Computed values

According to r²SCAN, Mo1 Ta2 W2 [Cm] has a theoretical energy gap of 0.00 eV. According to PBEsol, the (11-20) surface of HgZn2SeTe2 [P3m1] (8.6 Å film) has a theoretical energy gap of 1.28 eV. According to SCAN, Al1 As1 B3 N2 P1 [Cm] has a theoretical energy gap of 0.50 eV. According to vdW-DF-cx, TaW2Mo3 [Cmm2] has a theoretical energy gap of 0.00 eV. According to HSE06@PBE, a (010)-oriented Mg3 S1 Se5 Zn3 surface [Cm] (6.2 Å slab) has a theoretical energy gap of 3.27 eV. According to PBE, a 2D form of Nb1 S4 Sb1 [P2/m] (3 layers thick) has a theoretical energy gap of 0.00 eV. At the LDA level, Nb1 Si8 Ta1 Ti2 [Pm] shows a theoretical energy gap of 0.00 eV. According to vdW-DF-cx, Ca1 F4 Mg1 [P4/mmm] has a theoretical energy gap of 6.32 eV. According to HSE06@PBE, the (10-10) surface of wurtzite MgTe [P63mc] (11.9 Å film) has a theoretical energy gap of 3.29 eV. In the lab, bulk MgTe (β, wurtzite, P63mc) shows a band gap of 3.49 eV (direct). At the PBE level, Ge1 Mn1 P2 Se6 [C2] shows a theoretical energy gap of 0.46 eV. According to PBEsol, a (001)-oriented monoclinic zirconium(IV) oxide surface [P21/c] (5.2 Å slab) has a theoretical energy gap of 3.93 eV. Experimentally, bulk ZrO2 (monoclinic, P21/c) has a band gap of 5.83 eV (direct). According to r2SCAN+rVV10, hcp elemental ruthenium [P63/mmc] has a theoretical energy gap of 0.00 eV. As measured, Ru (P63/mmc) has a band gap of 0 eV (a metal, no gap). At the PBE level, a (010)-oriented ferroelectric sodium nitrite surface (13.7 Å slab) shows a theoretical energy gap of 1.93 eV. When bulk NaNO2 (Imm2) is measured, the optical gap is 3.22 eV (77 K, optical absorption onset). According to r2SCAN+D3(BJ)-ATM, In4 S2 Se1 Te1 [P3m1] has a theoretical energy gap of 0.62 eV. At the HSE06@PBE level, the (110) surface of zinc-blende GaP [F-43m] (15.4 Å film) shows a theoretical energy gap of 1.75 eV. In experiments on bulk GaP (zincblende, F-43m), the band gap is 2.3 eV (300 K). According to LDA, Se2 Sn1 Zn1 [R3m] has a theoretical energy gap of 0.42 eV.